Calculated properties

Cu₆ZnGa (space group P-6m2, #187) by r²SCAN => lattice parameter a 5.139 Å, c 4.197 Å
LaRhSn₂ (space group P2₁/m, #11) by r²SCAN => lattice parameter a 4.466 Å, b-axis length 7.398 Å, c 6.183 Å, D_calc 8.357 g/cm^3, ⟨d_NN⟩ 2.828 Å, avg. distance from La to its 13 NNs 3.469 Å
Ru₃IrCo₃ (space group P3m1, #156), Mn_Ru defect (site 6 of 6), 16.7% Mn substitution by PBEsol => lattice parameter a 2.625 Å, c 28.49 Å, average of the 12 shortest interatomic distances from the doping site 2.537 Å, volumetric strain based on volume per atom -1.714 %
Rb2NaTlF6 (space group Fm-3m), Sn substituting for Tl, 1 in 4 by r²SCAN => lattice parameter a 8.825 Å, average of the 6 shortest interatomic distances from the doping site 1.980 Å, volumetric strain based on volume per atom 1.040 %
MnSe (space group Pmm2) by r²SCAN => lattice parameter a 3.776 Å, b-axis length 11.57 Å, c 6.535 Å
Ba2Zn3In4Sn (space group P-4m2), Sr substituting for Ba, 25% Sr by r²SCAN => lattice parameter a 4.721 Å, c 11.77 Å, average of the 16 shortest interatomic distances from the doping site 3.673 Å
BN (space group F-43m), Cl substituting for N, 1 in 16 by r²SCAN => lattice parameter a 3.686 Å, average of the 4 shortest interatomic distances from the doping site 1.993 Å, volumetric strain based on volume per atom 6.198 %
Ti₁₃Ni₂ (space group P-1, #2), Mo_Ti defect (next to 3 Ni and 11 Ti), 7.69% Mo substitution by r²SCAN => lattice parameter a 5.369 Å, b-axis length 7.045 Å, c 7.094 Å, average of the 14 shortest interatomic distances from the doping site 2.939 Å, volumetric strain based on volume per atom -0.814 %
Hf₅PtZn₄ (space group P4/mmm, #123) by r²SCAN => lattice parameter a 3.333 Å, c 16.01 Å
Zr4PtCu (space group P2/m) by r²SCAN => lattice parameter a 4.632 Å, b-axis length 4.634 Å, c 5.983 Å, D_calc 8.745 g/cm^3, ⟨d_NN⟩ 2.876 Å, avg. distance from Zr to its 13 NNs 3.118 Å
Ba3UAgS6 (space group R-3c), Cd substituting for Ag, 1 in 4 by PBEsol => lattice parameter a 12.12 Å, c 13.68 Å, average of the 6 shortest interatomic distances from the doping site 2.789 Å, volumetric strain based on volume per atom 0.267 %
AgSnMnTe₃ (space group P2₁/m, #11) by PBEsol => lattice parameter a 7.961 Å, b-axis length 4.057 Å, c 9.750 Å, D_calc 7.396 g/cm^3, ⟨d_NN⟩ 2.822 Å, angle β between the conventional lattice vectors a and c 108.7 degrees
AgCu₈ (space group R-3, #148) by r²SCAN => lattice parameter a 4.479 Å, c 18.85 Å, D_calc 9.374 g/cm^3, ⟨d_NN⟩ 2.532 Å, minimum atomic pair distance r_min 2.504 Å
Fe₅Co₃ (space group I4/mmm, #139) by r²SCAN => lattice parameter a 4.005 Å, c 11.36 Å, D_calc 8.310 g/cm^3, ⟨d_NN⟩ 2.452 Å, minimum atomic pair distance r_min 2.450 Å
Fe₂MnGeN (space group I4/mcm, #140) by PBEsol (remark: not the ground state) => lattice parameter a 5.144 Å, c 7.583 Å, D_calc 8.383 g/cm^3, ⟨d_NN⟩ 1.970 Å, minimum atomic pair distance r_min 1.864 Å
In4GaAlSb6 (space group C2), Sn substituting for In (site 1 of 4), 8.33% Sn by r²SCAN (remark: doubtful: the cells may differ in a second way, such as a distortion that only some of them made, so their differences needn't come from the stated change) => lattice parameter a 8.141 Å, b-axis length 24.44 Å, c 3.184 Å, average of the 6 shortest interatomic distances from the doping site 3.078 Å, volumetric strain based on volume per atom 0.392 %
Ru₆CoCuAl₈ (space group P4/mmm, #123), Fe_Co defect, on 1 of 4 sublattice sites by PBEsol => lattice parameter a 4.175 Å, c 11.90 Å, average of the 8 shortest interatomic distances from the doping site 2.600 Å, volumetric strain based on volume per atom 0.229 %
GdAg2 (space group I4/mmm), La substituting for Gd, 1 in 9 by PBEsol => lattice parameter a 3.702 Å, c 9.293 Å, average of the 10 shortest interatomic distances from the doping site 3.105 Å, volumetric strain based on volume per atom 1.189 %
Ba₄Ga₂O (space group P2₁/m, #11), Al_Ga defect (7-fold site), on 1 of 8 sublattice sites by r²SCAN => lattice parameter a 8.125 Å, b-axis length 7.437 Å, c 8.891 Å, average distance from the impurity site to its closest neighbour 2.591 Å, volumetric strain based on volume per atom 0.563 %
Mg₃Ag₂Ga₉ (space group Immm, #71), Li_Ag defect, 16.7% Li substitution by r²SCAN => lattice parameter a 4.183 Å, b-axis length 9.775 Å, c 12.29 Å, average of the 11 shortest interatomic distances from the doping site 2.834 Å, volumetric strain based on volume per atom -0.385 %
wolframite-type InNbO₄, Cu_In defect, 25% Cu substitution by HSE06 => lattice parameter a 4.771 Å, b-axis length 5.731 Å, c 5.103 Å, average of the 6 shortest interatomic distances from the doping site 2.035 Å, volumetric strain based on volume per atom -3.204 %
TaNb₄Ti₂C₇ (space group R-3m, #166), N_C defect (next to 6 Ti), 14.3% N substitution by r²SCAN => lattice parameter a 3.132 Å, c 53.64 Å, average of the 6 shortest interatomic distances from the doping site 2.191 Å, volumetric strain based on volume per atom -0.823 %
TaWSi₄ (space group C2/m, #12) by r²SCAN => lattice parameter a 12.56 Å, b-axis length 3.239 Å, c 8.597 Å
MgScZr2 (space group P4mm) by r²SCAN => lattice parameter a 3.219 Å, c 9.008 Å, D_calc 4.477 g/cm^3, ⟨d_NN⟩ 3.189 Å, minimum atomic pair distance r_min 3.176 Å
MnFeB₂ (space group Amm2, #38) by r²SCAN => lattice parameter a 2.928 Å, b-axis length 2.962 Å, c 7.658 Å
KBaTa₂O₆ (space group I4/mmm, #139), C_O defect, on 1 of 18 sublattice sites by r²SCAN => lattice parameter a 5.754 Å, c 8.082 Å, average of the 2 shortest interatomic distances from the doping site 1.970 Å, volumetric strain based on volume per atom 1.262 %
Ti₃TaAl₂N₂ (space group P3m1, #156), S_N defect (next to 3 Ta and 3 Ti), on 1 of 8 sublattice sites by r²SCAN => lattice parameter a 3.013 Å, c 13.86 Å, average of the 6 shortest interatomic distances from the doping site 2.292 Å, volumetric strain based on volume per atom 2.857 %
ordered Ga₀.₇₅Al₀.₂₅P (space group I-42m, #121), In_Ga defect (site 2 of 2), on 1 of 15 sublattice sites by r²SCAN => lattice parameter a 5.481 Å, c 10.96 Å, average of the 4 shortest interatomic distances from the doping site 2.515 Å, volumetric strain based on volume per atom 1.202 %
CdS (space group P6₃mc, #186) by r²SCAN => lattice parameter a 4.164 Å, c 13.57 Å
La₂ScAlO₆ (space group P2₁/c, #14), Ge_Al defect, on 1 of 4 sublattice sites by r²SCAN => lattice parameter a 5.579 Å, b-axis length 5.588 Å, c 9.650 Å, average of the 6 shortest interatomic distances from the doping site 1.992 Å, volumetric strain based on volume per atom 1.762 %
Rb4OBr2 (space group I4/mmm) by HSE06 => lattice parameter a 5.478 Å, c 17.37 Å, D_calc 3.299 g/cm^3, ⟨d_NN⟩ 2.939 Å, minimum atomic pair distance r_min 2.678 Å; vs measured: a = 5.444, c = 17.25 Å (diffraction)
SrGe₂O₅ (space group C2/c, #15), In_Ge defect (6-fold site), on 1 of 8 sublattice sites by r²SCAN => lattice parameter a 6.760 Å, b-axis length 9.090 Å, c 7.095 Å, average of the 6 shortest interatomic distances from the doping site 2.134 Å, volumetric strain based on volume per atom 3.734 %